Tl2UTe2O8 (P-1): theory against experiment

Volume. Calculations give 18.75 Å³/atom with r2SCAN. In the lab it is 18.12 Å³/atom (diffraction).